We ran r²SCAN on Cu2Ni in I4/mmm (-2.4% strain along [110], no Poisson relaxation) (remark: without LO-TO splitting) and found that its highest Γ-point phonon frequency is 269 cm-1.
We ran HSE06 on Bi2O2S in Pnnm (under uniaxial strain of +0.5% in the [001] direction) (remark: without LO-TO splitting) and found that its highest Γ-point phonon frequency is 563 cm-1.
When ZnBiI in Cmcm is calculated with MACE-MPA-0+D3(BJ) (machine-learned potential) (remark: without LO-TO splitting), the highest Γ-point phonon frequency is 170 cm-1.
We ran r²SCAN on C4GePb5 in I-4m2 (+1% biaxial strain parallel to (001)) (remark: without LO-TO splitting) and found that its highest Γ-point phonon frequency is 500 cm-1.
When LaAg2Al2 in I4/mmm is calculated with HSEsol (remark: without LO-TO splitting), the highest Γ-point phonon frequency is 346 cm-1.
We ran r²SCAN+D3(BJ) on C6N6O3 in P63/m (at 1 GPa) (remark: without LO-TO splitting) and found that its highest Γ-point phonon frequency is 2270 cm-1.
We ran HISS on CdInLa2 in P4/mmm (remark: without LO-TO splitting) and found that its highest Γ-point phonon frequency is 107 cm-1.
When LaRu2Sb2 in I4/mmm is calculated with PET-OMat-S (machine-learned potential) (remark: without LO-TO splitting), the highest Γ-point phonon frequency is 241 cm-1.
We ran PET-OMat-S+D3(BJ) (machine-learned potential) on InN in F-43m (-0.8% biaxial strain parallel to (001)) (remark: without LO-TO splitting) and found that its highest Γ-point phonon frequency is 459 cm-1. Experimentally, InN (F-43m) has a highest zone-centre phonon of 457 cm⁻¹ (film, Raman scattering).
We ran PBEsol on Cu2NbNi in P4mm (cell parameters taken from MoNiCu2) (remark: without LO-TO splitting) and found that its highest Γ-point phonon frequency is 287 cm-1.
When AlPdRhZn in P4mm is calculated with r²SCAN (remark: without LO-TO splitting), the highest Γ-point phonon frequency is 333 cm-1.
When AuNb3 in Pm-3n is calculated with PET-OMat-S (machine-learned potential) (remark: without LO-TO splitting), the highest Γ-point phonon frequency is 234 cm-1.
When 3R-S2W in R3m (P = 1 GPa) is calculated with rev-vdW-DF2 (remark: without LO-TO splitting), the highest Γ-point phonon frequency is 427 cm-1. Experimentally, S2W (P63/mmc) has a highest zone-centre phonon of 438 cm⁻¹ (at 300 K, by infrared reflectance, on a pressed pellet).
We ran PBEsol on AlAs2B in P-4m2 ((001) plane strained biaxially by +1.5%, remaining dimensions unchanged) (remark: without LO-TO splitting) and found that its highest Γ-point phonon frequency is 603 cm-1.
We ran PET-OMat-S (machine-learned potential) on AuGa2La3 in P4/mmm (-1.5% biaxial strain parallel to (001)) (remark: without LO-TO splitting) and found that its highest Γ-point phonon frequency is 133 cm-1.
When Cu2HgS4Si in I-42m is calculated with PET-MAD-S 1.6 (machine-learned potential) (remark: without LO-TO splitting), the highest Γ-point phonon frequency is 485 cm-1.